Experimentally, In2O3 (Ia-3) has an electron affinity of 4.5 eV. According to GGA-PBE, the (100) surface of In2O3 (C2/m) (11.6 Å film) has an electron affinity of 5.52 eV. According to GGA-PBEsol, Co2Ag (I4/mmm) has an electronic DOS in a window of about ±0.2 eV centered on the Fermi energy of 0.812 states/eV per atom, a Fermi-surface average of vF of 3.590 10⁵ m/s, an electron spin polarization in an energy window around EF of -60.37 %, a Voigt–Reuss–Hill shear modulus of 69.03 GPa, a Young's modulus (Voigt–Reuss–Hill average) of 182.1 GPa and a C11 of 263.6 GPa. In the lab, NiGe (Pnma) shows a = 5.381, b = 3.428, c = 5.811 Å (diffraction, on the paper's own axes). At the GGA-PBEsol level, orthorhombic NiGe (Pnma) shows a lattice parameter along the a axis of 5.298 angstrom, a unit-cell parameter b of 3.460 angstrom, a lattice constant c of 5.726 angstrom, a crystallographic density Dx of 8.312 g/cm3, an average distance from each atom to its closest neighbor of 2.324 angstrom and a minimum interatomic distance of 2.324 angstrom. At the MACE-MPA-0 (machine-learned potential) level, HfZr3O8 (P1) shows a volume of 11.7 Å³ per atom. According to r²SCAN, Co2Ni (P-3m1) has a calculated band gap of 0.00 eV. According to GGA-PBE, the Hg_{Te}⁰ defect (site 1 of 5) in HgZn4Te5 (Cm) (supercell of 30 atoms) has an average nearest-neighbor outward relaxation at the defect site of 0.071 angstrom and a maximum host-atom displacement of 0.142 angstrom. Experiment gives AlN (P63mc) an ionisation energy of 9.5 eV (air-exposed epitaxial film, unchanged after sputter and anneal, synchrotron ARUPS). According to PBE+D4, the (110) surface of AlN (Fm-3m) (22.9 Å film) has an ionization energy of 4.53 eV. According to WC, the (001) surface of rock-salt TiN (t_film = 14.9 Å) has an electronic DOS in a window of about ±0.2 eV centered on the Fermi energy of 0.466 states/eV per atom.